DFT results

When potassium samarium telluride (KSmTe2) [R-3m] is calculated with HSE06, the maximum site-projected spin moment is 5.149 Bohr magnetons.

In experiments on Lu2V2O7 (Fd-3m), the ordered moment is 0.97 μB (powder, for V, 5 K, SQUID saturation moment per V). We ran PBEsol+U on pyrochlore Lu2V2O7 [Fd-3m] and found that its maximum site-projected spin moment is 1.038 Bohr magnetons.

We ran r²SCAN on the Ag-Co compound AgCo7 [P4/mmm] and found that its maximum site-projected spin moment is 1.968 Bohr magnetons.

In the lab, GeCu2O4 (I41/amd) shows an ordered moment of 0.89 μB (for Cu, roughly, at 2 K, by neutron diffraction, on a powder). When GeCu2O4 [C2/c] is calculated with r²SCAN, the maximum site-projected spin moment is 0.687 Bohr magnetons.